First-principles data

We ran GGA-PBE on the V_Zr× defect in hafnium zirconate (space group P4̄m2) (24-atom simulation cell) and found that its net spin magnetic moment per cell is 4 μB and its highest spin moment of any atom is 0.776 μB.
When a neutral Li interstitial in rock-salt RbBr (space group Fm-3m) (32-atom cell) is calculated with GGA-PBE (remark: doubtful), the net spin magnetic moment per cell is 0.001 μB and the highest spin moment of any atom is 0.000 μB.
When the (101) face of Ge₂LaMn₂ (space group I4/mmm) (d_slab = 3.8 Å) is calculated with GGA-PBE, the magnetic moment per atom is 1.27 μB/atom.
When the (101̄0) face of Al₂GaInO₆ (space group P3̄m1) (d_slab = 11.0 Å) is calculated with PET-MAD-S 1.6+D3(BJ) (machine-learned potential), the specific surface energy is 1.46 J/m².
When the (001) face of Al₂O₇Si₂ (space group C2/c) (d_slab = 13.2 Å) is calculated with GGA-PBE, the E_vac − E_CBM is 2.04 eV.
When the (101̄0) face of hexagonal-diamond germanium (space group P6₃/mmc) (H-terminated 6.9 Å slab) is calculated with GGA-PBEsol, the E_vac − E_CBM is 3.57 eV.
When the (111) face of gold (space group Fm3̄m) (d_slab = 14.2 Å) is calculated with rSCAN, the DOS within ~0.2 eV of EF is 0.270 states/eV per atom.
When the (112̄0) face of Cd₃Mg₂Te₅ (space group R3m) (d_slab = 4.6 Å) is calculated with GGA-PBEsol, the ionization energy is 5.61 eV.
We ran GGA-PBE on SnC2Si9 (space group Cm) and found that its theoretical band gap is 0.00 eV.
As measured, Bi2GeTe4 (R-3m) has a band gap of 0.2 eV. We ran HSE on Bi₂GeTe₄ (space group R3̄m) and found that its theoretical band gap is 1.02 eV.
We ran WC on the (11-20) surface of La2YLuO6 (space group P3m1) (3.8 Å film) and found that its E_vac − E_CBM is 1.02 eV.
When an isolated sheet of Pt₄Se₁₀Sn (space group C2/m) (2-layer slab) is calculated with PBE+D3(BJ), the cleaving energy is 0.58 J/m².
We ran GGA-PBEsol on CHf₃N₂ (space group P6₃22) (remark: without LO-TO splitting) and found that its highest-frequency Γ mode without LO–TO splitting is 721 cm⁻¹.
We ran GGA-PBEsol on the (100) face of AgAl₃Cu₂O₆ (space group C2/m) (d_slab = 19.4 Å) and found that its ionization energy is 5.59 eV.
When the (100) face of Cs₂LiS₄V (space group Fddd) (d_slab = 5.8 Å) is calculated with GGA-PBEsol, the ionization energy is 3.66 eV.
We ran PBE+D3(BJ) on Si substituting for Ga (next to 1 Ga and 3 Te) in InGa3Te2Se2 (space group P3m1) (16.7% Si) and found that its theoretical E_gap (HOMO-LUMO) is 0.000 eV.
We ran HSE06@PBE on the (112̄0) face of HgMgS₂ (space group R3m) (d_slab = 6.2 Å) and found that its theoretical band gap is 2.67 eV.
When the (112̄0) face of bismuth antimonide (space group R3m) (d_slab = 11.1 Å) is calculated with GGA-PBEsol, the specific surface energy is 0.47 J/m².
We ran SevenNet-0 (machine-learned potential) on the Br_S defect in MoS₂Te₂Ti (space group P6̄m2) (1 in every 8 substituted) (remark: doubtful: it includes the strain energy of another functional's geometry) and found that its energy of substitution is 0.53 eV.
We ran GGA-PBEsol on the (100) face of MoSi₄W (space group C2/m) (d_slab = 3.9 Å) and found that its workfunction is 4.48 eV.
When Mo₂SSe₃ (space group C2/m) is calculated with r2SCAN+rVV10, the theoretical band gap is 0.78 eV.
When the (100) surface of Co2NiSi6 (space group I4/mmm) (7.6 Å film) is calculated with GGA-PBE, the DOS within ~0.2 eV of EF is 0.537 states/eV per atom.
We ran GGA-PBE on the V_O× defect (site 1 of 6) in HfO₈Zr₃ (space group Amm2) (24-atom supercell, elemental reference states) (remark: doubtful: it includes the strain energy of another functional's geometry) and found that its formation energy E_f is 6.13 eV.
We ran MACE-MPA-0 (machine-learned potential) on AuPdSn₈ (space group C222) and found that its softest optical mode frequency at q = 0 (negative if unstable) is 27.57 cm⁻¹.